B₂PSb (112̄0) (R3m, rhombohedral), 10.4 Å thick film by rSCAN (remark: doubtful: it includes the strain energy of another functional's geometry) → surface formation energy 1.16 J/m2
InAgAu₂Sb (P3m1, trigonal), Ag_Sb⁰ defect, calculated in a cell of 30 atoms by HSE → density of states within about 0.4 eV of the Fermi energy 0.290 states/eV per atom
Pt₂LaSrAs₂ (112̄0) (P3̄m1, trigonal), 6.4 Å thick film by r²SCAN+SOC → work function Φ 3.88 eV
TaLaSr₂O₆ (P2₁/c, monoclinic), Ba_La defect, 1-in-4 replacement by PET-OMat-S+D3(BJ) (machine-learned potential) → substitutional energy 3.66 eV
orthorhombic barium silicide, F_Si defect (site 2 of 3), 1-in-16 replacement by LDA → computed E_gap (HOMO-LUMO) 0.057 eV
ordered CaRu₂BSn₁.₅Si₀.₅ (I4mm, tetragonal) by r²SCAN → volume 17.6 Å3/atom
Mn₂CrSi (P4/mmm, tetragonal) by r²SCAN → single-crystal elastic constant C13 190.2 GPa, single-crystal elastic constant C33 501.9 GPa, single-crystal elastic constant C44 141.3 GPa, νH 0.280, aggregate compressional wave velocity VP 8.047 km/s, S-wave velocity of the polycrystalline material 4.449 km/s
Ni15Sn4Sb (P4/mmm), Zn substituting for Ni (site 5 of 6), 3.33% Zn by r²SCAN (remark: doubtful: the average over energy may be far from the value at the Fermi level itself, and can even change the other way) → density of states within about 0.4 eV of the Fermi energy 0.616 states/eV per atom
AlFrGe (P4/nmm, tetragonal) by r²SCAN → formation enthalpy -0.20 eV atom⁻¹
B2 CuPd (Pm3̄m, cubic), Hf_Cu defect, 25% Hf doping by GGA-PBEsol (remark: doubtful: the average over energy may be far from the value at the Fermi level itself, and can even change the other way) → density of states within about 0.4 eV of the Fermi energy 0.384 states/eV per atom
La5Pd5Zn2 (C2/m), neutral Pd-on-Zn antisite, 36-atom cell by r²SCAN → density of states within about 0.4 eV of the Fermi energy 0.622 states/eV per atom
LaCoBN (P4/nmm) by MACE-MPA-0 (machine-learned potential) → Hill-averaged shear modulus GH 63.18 GPa, Young's modulus (Voigt–Reuss–Hill average) 165.3 GPa, single-crystal elastic constant C11 229.8 GPa, single-crystal elastic constant C12 124.7 GPa, single-crystal elastic constant C13 94.27 GPa, single-crystal elastic constant C33 212.6 GPa
ordered Ba₀.₂Ca₀.₈Pd (P4/mmm, tetragonal), Pt_Pd defect (13-fold site), 1-in-20 replacement by r²SCAN → substitutional energy -0.59 eV
Cu₃RhZr₄ (R3̄m, rhombohedral), Pt_Rh defect, 1-in-4 replacement by HSE → substitutional energy -0.37 eV
HfGeO4 (C2/c), P substituting for O, 1 in 16 by GGA-PBEsol → net spin magnetization integrated over the cell 0.999 μ_B, highest spin magnetic moment among all atomic sites 0.272 μ_B
ordered Ta₀.₅Nb₀.₅N (Imm2, orthorhombic) by GGA-PBEsol → computed direct gap Eg,dir 0.635 eV
Sc5Si3 (P63/mcm), Mo substituting for Sc (15-fold site), 1 in 20 by HSE → substitutional energy 1.61 eV
Ti₆BP₂ (P6̄2m, hexagonal), Hᵢ⁰ defect, calculated in a cell of 27 atoms by HISS → density of states within about 0.4 eV of the Fermi energy 0.232 states/eV per atom
Hf2SnS3Se3 (P3m1), Pb substituting for Sn, 1 in 4 by rVV10 → computed E_gap (HOMO-LUMO) 0.000 eV
Bi₂AsSe (R3̄m, rhombohedral) by GGA-PBEsol → density of states within about 0.2 eV of the Fermi energy 0.496 states/eV per atom, average Fermi velocity 9.159 10⁵ m/s
ordered CdS₀.₅Se₀.₁₂₅Te₀.₃₇₅ (Pm, monoclinic), P_S defect (site 2 of 4), 1-in-8 replacement by r²SCAN → computed largest eigenvalue gap in the neighborhood of the Fermi level 0.696 eV, computed E_gap (HOMO-LUMO) 0.000 eV
HgEu (Pm3̄m, cubic) by PET-OMat-S (machine-learned potential) → volume 29.6 Å3/atom [measured: volume 29.21 Å³/atom (diffraction)]
PdLi₂Br₆ (P3̄1m, trigonal), 2D slab, 4-layer-thick film by r²SCAN → valence band maximum below the vacuum level 7.35 eV
LaAlSe3 (C2/m), As substituting for Se (next to 2 Al), 1 in 18 by vdW-DF-C09 → net spin magnetization integrated over the cell 0.998 μ_B, highest spin magnetic moment among all atomic sites 0.407 μ_B